DFT results

Sr3Al2Si4 [P-3m1] was studied in PBE, where its net magnetization equals 0.00 Bohr magnetons per atom.
Within r²SCAN, LiPtAs [F-43m] is found to have a transparency bandwidth above the lowest plasmon energy of 0.00 eV, a width of the hyperbolic energy window of 0.00 eV, a CIE 1976 a,b chroma of 28, a lightness L* of 87, an a* (+ red, − green) of 1 and a color coordinate b* of 28.
Experimentally, Ti2AlN (P63/mmc) has a linear thermal expansion coefficient of 10.3 10⁻⁶/K (average over a and c axes, high-temperature diffraction). Within PBEsol, fully quasi-harmonic, Ti2AlN [P63/mmc] is found to have a fully quasi-harmonic average linear thermal expansivity at 300 K using the PBEsol functional of 7.6 ppm/°C.
Measurements on BaZrO3 (Pm-3m) find a volume of 14.73 Å³/atom (diffraction). Within HSE06, cubic BaZrO3 [Pm-3m] is found to have a V/N of 14.7 Å3/atom.
RbTlCr2O8 [C2/m] was studied in r2SCAN+rVV10, where its V/N equals 16.4 Å3/atom.
Within r2SCAN, of the electrons alone, at long wavelengths, LaAcF6 [Pm-3] is found to have a refr. index of 1.710 and an optical anisotropy Δn of 0.000.
Within r²SCAN, LiNiAs [Pnma] is found to have a volumetric mass density of 5.62 g cm⁻³, a crystal binding energy relative to isolated atoms of 3.62 eV/atom and a total DOS at the Fermi energy of 0.469 per eV per atom.
Within r2SCAN+U, BaAgCoF6 [I-4] is found to have a calculated smallest valence-to-conduction band separation at the same k-point of 3.29 eV.
Mg2HgGa [Fm-3m] was studied in r²SCAN, where its width of the hyperbolic energy window equals 0.00 eV, its CIE 1976 a,b chroma equals 31, its lightness L* equals 96, its a* (+ red, − green) equals -8, its color coordinate b* equals 29 and its lowest plasma energy ħω_p over all polarisations equals 9.84 eV.
Sm3Ga5HfO14 [P1] was studied in r²SCAN, where its volumetric mass density equals 7.01 g cm⁻³ and its energy relative to competing phases equals 157 meV/atom.
K3LuV2O8 [P-3m1] was studied in r²SCAN, where its volumetric mass density equals 3.89 g cm⁻³, its energy relative to competing phases equals -37 meV/atom and its crystal binding energy relative to isolated atoms equals 5.58 eV/atom.
KMgBO3 [C2/m] was studied in r2SCAN+rVV10, where its calculated band gap equals 4.14 eV.
BaLuCuSe3 [Cmcm] was studied in PBE, where its volumetric mass density equals 6.64 g cm⁻³, its energy relative to competing phases equals -52 meV/atom and its crystal binding energy relative to isolated atoms equals 4.46 eV/atom.
Within r²SCAN, Ra2Pt [P-3m1] is found to have a net magnetization of 0.00 Bohr magnetons per atom.
VPt8 [I4/mmm] was studied in r²SCAN, where its net magnetization equals 0.00 Bohr magnetons per atom.
Within DD-r2SCANH with spin-orbit coupling, Ag2GaSe2I [Cc] is found to have a DD-r²SCANH direct–fundamental gap difference E_g,dir − E_g of 0.00 eV.